How well do first-principles methods describe C5H16Cl2O9P2Zn (P-1)?

### Volume
| source | value | notes |
|---|---|---|
| expt. | 10.27 Å³/atom | 120 K, diffraction |
| r²SCAN+rVV10 | 9.81 Å³/atom | calculated |